hexagonal potassium bismuthide (P6_3/mmc), P = 1 GPa
functional: DFT-PBEsol
remark: without LO-TO splitting
highest optical phonon frequency at Γ: 139 cm^-1

ZrGeO4 (zirconium germanate) (P4/nbm), biaxial ε∥ = +1%, (001) plane
functional: AK13
electron effective mass: 1.51 m0

Pd7Pb (Fm-3m)
functional: DFT-HSE06
volume: 15.8 Å^3/atom

TiPdSi (P-62m)
functional: DFT-HSE06
bulk modulus B0: 181 GPa

Ir3Co4 (Immm), P = 9 GPa
functional: PBEsol+DMFT
long-time d-shell moment in the paramagnet (maximum over sites): 0.420 μB
largest unscreened (instantaneous) d-shell local moment: 1.537 μB
quasi-particle mass in units of the bare band mass: 1.550

Ta5C3As2 (R-3m), with the lattice vectors of Ta5C3P2
functional: DFT-PBEsol
density of states within about 0.2 eV of the Fermi energy: 0.367 states/eV per atom

Ta5Ni (C2/m)
functional: WC
remark: doubtful: it includes the strain energy of another functional's geometry
E − E(P4/mmm): 3.80 meV/atom

Pb2RuBiO6 (Fm-3m)
functional: PBEsol+SOC
max. atomic spin moment ms: 1.818 μB
magnitude of the largest atomic orbital magnetic moment: 0.052 μB

Hf3Co6B3Si2Ge (Fmm2), -1.5% biaxial strain in the (001) plane
functional: r²SCAN+rVV10+SOC
volume: 11.4 Å^3/atom

FeCo3Ni2 (Amm2)
functional: EAM (force field)
lowest zone-center optical phonon frequency (negative if imaginary): 101.0 cm^-1

HgMg7S6Se2 (P3m1)
functional: DFT-r2SCAN
stiffness matrix element C33: 97.69 GPa
stiffness matrix element C44: 16.41 GPa
polycrystalline Poisson's ratio ν (Hill average): 0.348
longitudinal wave velocity of the polycrystalline aggregate: 5.155 km s⁻¹
S-wave velocity of the polycrystalline material: 2.487 km s⁻¹
Debye temperature from elastic wave velocities: 289.0 K

InBi2Se4 (Pbam)
functional: MACE-MPA-0 (machine-learned potential)
remark: doubtful: it relaxed to a cell whose proportions differ from the given one's by over 8%
bulk modulus B0: 19 GPa

ilmenite-type MnGeO3 (R-3), -1.5% biaxial strain in the (0001) plane
functional: DFT-PBEsol
max. atomic spin moment ms: 4.260 μB
strain-induced change in total energy: 5.418 meV/atom
mean biaxial stress (tension positive): -5.462 GPa
measured: unstrained MnGeO3 (R-3): ordered moment 4.6 μB (for Mn, 4.2 K, time-of-flight neutron powder diffraction)

PdNb2Te6, nanosheet
functional: DFT (LDA)
WF: 4.97 eV

Mn3Co4Pt (P-4m2)
functional: DFT-PBEsol
remark: doubtful
volume: 11.4 Å^3/atom

cubic potassium hexachlorostannate
functional: WC
theoretical minimum direct energy gap: 2.401 eV